Al₂La₄O (I4/mmm), +1.2% [110]/[001] shear strain by r2SCAN → mean distance to the nearest neighbour 2.808 Å, shortest distance from Al to its first shell of neighbours 3.193 Å, longest distance from Al to its first shell of neighbours 3.549 Å
RbCdCl2Br (P4/mmm), -1% uniaxial strain along [001] by HSE06 → volume 30.3 Å³ per atom
Ga₂CdSiAs₄ (I4̄2m) by r²SCAN-L → hole mass (harmonic mean over directions) 0.105 m_e
spinel Ni₂GeO₄ by r2SCAN → volume 9.9 Å³ per atom
wurtz-kesterite ZnCu₂SiS₄ by HSE06 → calculated smallest direct gap 3.121 eV; vs measured: ZnCu2SiS4 (wurtz-stannite, Pmn21): smallest direct gap 3.39 eV (single crystal, E perpendicular to c, extrapolated to 0 K, piezoreflectance)
Cu₄TaMg (F4̄3m) by HSE06 → density of states within about 0.2 eV of the Fermi level 0.456 states/eV per atom
Nb₂ZrC₂ (Immm) by AM05 → density of states within about 0.2 eV of the Fermi level 0.314 states/eV per atom
Nb₄N₃ (Cmmm) by r²SCAN-L → density of states within about 0.2 eV of the Fermi level 0.506 states/eV per atom
AgCNSe (Pnnm) by HSE12 → calculated band gap 3.47 eV
Al₄CO₄ (Cmc2₁), uniaxial [100] strain of -1% by PBEsol → volume 12.5 Å³ per atom; vs measured: unstrained Al4CO4 (Cmc21): volume 12.46 Å³/atom (diffraction)
SnZnGeO₅ (C2/c) by HLE17 → electron effective mass 0.31 electron masses
Rb3Na3Cd6AsP5 (P31m) by PBEsol → calculated smallest direct gap 0.263 eV
Sn₂MgO₃ (C2/m), -3% biaxial strain in (001), no Poisson relaxation by rev-vdW-DF2 → hole mass (harmonic mean over directions) 0.909 m_e, energy relative to the unstrained cell 15.31 meV/atom, mean in-plane stress, positive in tension -4.839 GPa
NaKPH (P3m1), uniaxial [112̄0] strain of +1.5% by AM05 → hole mass (harmonic mean over directions) 1.026 m_e, energy relative to the unstrained cell 0.583 meV/atom, uniaxial stress, positive in tension 0.537 GPa
HgPb₂Sn₂Se₅ (Cm) by r2SCAN → volume 27.9 Å³ per atom
Bi₃Se₃O (P6₃/m) by WC (remark: doubtful: it includes the strain energy of another functional's geometry) → formation energy -0.48 eV per atom
WNb₂Hf₂C₅ (R3m) by HSE06 → volume 11.4 Å³ per atom
ZnCdCs₂F₆ (Fm3̄m) by HSE06 → electron effective mass 0.43 electron masses
TiZr₃O₈ (P4̄3m) by TM (remark: doubtful) → electron effective mass 2.78 electron masses
Ta5CoSi2 (P-4m2) by PET-OMat-S (machine-learned potential) → shear modulus (Hill average) 82.47 GPa, Young's modulus (Hill average) 216.4 GPa, elastic constant C11 348.4 GPa, elastic constant C12 114.7 GPa, elastic constant C13 105.5 GPa, elastic constant C33 380.0 GPa
PbSn₈ (I4/mmm) by BLYP (remark: doubtful: it includes the strain energy of another functional's geometry) → formation energy 0.30 eV per atom
NiPt₆ReMn (Fmm2) by PBEsol+DMFT → largest lasting moment of a d shell in the paramagnet 2.656 μB, largest instantaneous moment of a d shell 3.112 μB
Zn₂CaSi₂ (I4/mmm) by PET-MAD-S 1.6 (machine-learned potential) → formation energy -0.34 eV per atom
Ag₅MgSr (I4̄m2), -1% equibiaxial strain in (001) by AM05 → density of states within about 0.2 eV of the Fermi level 0.398 states/eV per atom